Simulation summary

When a free-standing 2D crystal of Cu1 O2 Sn1 is calculated with GGA-PBE (remark: doubtful), the density of electronic states g(E) within roughly 0.2 eV on either side of the Fermi level is 0.268 states/eV per atom.
When A15 Nb3Au is calculated with vdW-DF-cx, the density of electronic states g(E) within roughly 0.2 eV on either side of the Fermi level is 1.463 states/eV per atom.
We ran PW91 on Mo2 Ru3 [R-3m] and found that its density of electronic states g(E) within roughly 0.2 eV on either side of the Fermi level is 1.249 states/eV per atom.
We ran r²SCAN on Fe1 Mn2 Sb1 [F-43m] and found that its density of electronic states g(E) within roughly 0.2 eV on either side of the Fermi level is 0.929 states/eV per atom, its mean Fermi velocity ⟨v_F⟩ is 2.973 10⁵ m/s, its spin polarization near the Fermi level is -40.30 % and its max. atomic spin moment m_s is 2.835 Bohr magnetons.
When Ge1 Nb1 Si5 W2 [Cm] is calculated with SCAN, the density of electronic states g(E) within roughly 0.2 eV on either side of the Fermi level is 0.252 states/eV per atom.
When Pd1 Pt1 Si4 Ti2 [Pm] is calculated with optB88-vdW, the density of electronic states g(E) within roughly 0.2 eV on either side of the Fermi level is 0.432 states/eV per atom.
When As1 N1 Pb1 Zr1 [P3m1] (at 4 GPa) is calculated with GGA-PBE, the density of electronic states g(E) within roughly 0.2 eV on either side of the Fermi level is 0.394 states/eV per atom and the mean Fermi velocity ⟨v_F⟩ is 7.310 10⁵ m/s.
When Pt1 Te2 [P-3m1] is calculated with LDA, the density of electronic states g(E) within roughly 0.2 eV on either side of the Fermi level is 0.424 states/eV per atom, the direction-averaged Drude plasma frequency is 4.884 eV, the free-carrier plasma energy in the ab plane is 5.054 eV, the free-carrier plasma energy in the c direction is 4.524 eV, the (ρλ)_avg over directions is 15.79 10⁻¹⁶ Ω m² and the basal-plane resistivity scaling figure of merit (ρ_0λ) is 15.32 10⁻¹⁶ Ω m². Experimentally, Pt1 Te2 (P-3m1) has a plasma energy of 3.43 eV (in the basal plane, 10 K, Drude-Lorentz fit to infrared conductivity) and a plasma energy of 3.43 eV (in the basal plane, at 10 K, from infrared reflectivity, on a single crystal).
When WAs [I41md] (on the lattice of TaAs) is calculated with LDA, the density of electronic states g(E) within roughly 0.2 eV on either side of the Fermi level is 0.717 states/eV per atom and the mean Fermi velocity ⟨v_F⟩ is 3.661 10⁵ m/s.
We ran GGA-PBE on ZrS [P4/nmm] (+1% biaxial strain in the (100) plane) and found that its density of electronic states g(E) within roughly 0.2 eV on either side of the Fermi level is 0.654 states/eV per atom, its mean Fermi velocity ⟨v_F⟩ is 4.895 10⁵ m/s, its ΔE vs. the undeformed cell is 1.219 meV/atom and its average in-plane stress (σ_xx + σ_yy)/2 (tensile > 0) is 1.171 GPa.
We ran GGA-PBE on Sc4Fe2InAl [Pmmm] and found that its density of electronic states g(E) within roughly 0.2 eV on either side of the Fermi level is 0.374 states/eV per atom.
When Ti3IrSi4 [Pm] is calculated with r²SCAN, the density of electronic states g(E) within roughly 0.2 eV on either side of the Fermi level is 0.486 states/eV per atom.